Computed values

## MgHgTe2 (space group F-43m)
hybrid DFT (HSE06) results
computed smallest direct gap: 1.07 eV
computed band gap with SOC: 0.79 eV

## HgCd (space group P63/mmc)
r2SCAN+rVV10 results
computed band-gap energy: 0.0 eV

## ZnSiP2 (space group Pna21)
hybrid DFT (HSE06) results
computed band-gap energy: 2.2 eV
observed: ZnSiP2 (chalcopyrite, I-42d): band gap = 2.1 eV (earlier experiments on single crystals)

## black dioptase (CuSiO3) (space group R-3), (10-11) surface
DFT (r2SCAN) results
E$_{vac}$ − E$_{VBM}$: 6.6 eV

## Zn$_2$InNbN$_4$ (space group Pm), La-for-Zn substitution
the study of a defect in HSE06 (with r2SCAN+rVV10's lattice and size correction) results
E$_A$ − E$_{VBM}$ of the defect (HSE06): 1.62 eV
HSE06 depth of the defect's deepest level from the nearer band edge: 0.56 eV
HSE06 depth of the La donor level below the CBM: 0.56 eV

## Na (space group P42/mnm), (301) surface
DFT (r2SCAN) results
vacuum work function: 2.6 eV
observed: Na (phase not stated): work function = 2.75 eV (polycrystal or average over low-index faces)

## RaH$_2$ (space group Fm$\bar{3}$m)
DFT (r2SCAN) results
bulk elastic modulus: 26 GPa

## BaPtIn (space group Pnma)
r2SCAN+rVV10 results
surface energy of the most stable facet and termination: 0.63 J/m2

## P$_4$O$_6$(0 1 2) surface (space group P2$_1$/m)
r2SCAN+rVV10 results
remark: perhaps lowered by a distortion
surface energy per unit area: 0.1 J/m2

## Ti2Ru4SnGe (space group I41/amd)
DFT (r2SCAN) results
magnetization M: 0.0 μ_B/atom

## Mg10Sb2Te7 (space group R-3m)
r2SCAN+rVV10 results
bulk elastic modulus: 50 GPa

## AlP (space group Fd$\bar{3}$)
DFT (r2SCAN) results
mean atomic volume: 34 Å³/atom

## TaIrAu (space group Pnma)
DFT (r2SCAN) results
magnetization M: 0.0 μ_B/atom

## CsCu$_4$Sn$_2$ (space group R$\bar{3}$m)
r2SCAN+rVV10 results
ρ$_{calc}$: 6.73 g cm⁻³
E$_{hull}$ (compound itself excluded from the hull): 88 meV atom⁻¹
atomization energy per atom: 3.52 eV atom⁻¹
density of states at the Fermi energy: 0.26 per eV per atom

## Zn$_2$BeTe$_3$ (space group Imm2)
r2SCAN+rVV10 results
bulk elastic modulus: 55 GPa

## Sm3InS6 (space group Pnnm)
DFT (r2SCAN) results
bulk elastic modulus: 85 GPa

## Sc$_7$Hg$_2$B$_{12}$ (space group P$\bar{3}$m1)
DFT-PBEsol results
ρ$_{calc}$: 5.86 g cm⁻³
E$_{hull}$ (compound itself excluded from the hull): 20 meV atom⁻¹
density of states at the Fermi energy: 0.40 per eV per atom

## Mg$_9$Zn$_3$GeSe$_{13}$(52$\bar{7}$0) surface (space group R3)
DFT (r2SCAN) results
surface energy per unit area: 0.4 J/m2

## La3Lu2Ga3O12 (space group Ia-3d)
DFT (r2SCAN) results
hydrogenic donor ionization energy E$_D$: 36.85 meV
a$_B$* of a hydrogen-like donor: 12.9 Å
static permittivity ε$_s$ in the screened Coulomb potential of a point charge: 15.0

## Ba$_3$BeO$_3$(O$_2$) (space group Pmma)
DFT (r2SCAN) results
ρ$_{calc}$: 5.33 g cm⁻³
E$_{hull}$ (compound itself excluded from the hull): 134 meV atom⁻¹
atomization energy per atom: 5.16 eV atom⁻¹

## Sc$_2$Sn$_3$Br$_{12}$ (space group P2$_1$/m)
r2SCAN+rVV10 results
mean atomic volume: 32 Å³/atom

## TiPd5Te (space group P4/mmm)
DFT (r2SCAN) results
ρ$_{calc}$: 9.80 g cm⁻³
E$_{hull}$ (compound itself excluded from the hull): 68 meV atom⁻¹
atomization energy per atom: 4.38 eV atom⁻¹
density of states at the Fermi energy: 0.78 per eV per atom

## VTcSi$_4$(1 0 $\bar{2}$) surface (space group P2$_1$/m)
DFT (r2SCAN) results
vacuum work function: 4.5 eV

## AgCuBeSiTe$_4$ (space group I$\bar{4}$)
r2SCAN+rVV10 results
magnetization M: 0.0 μ_B/atom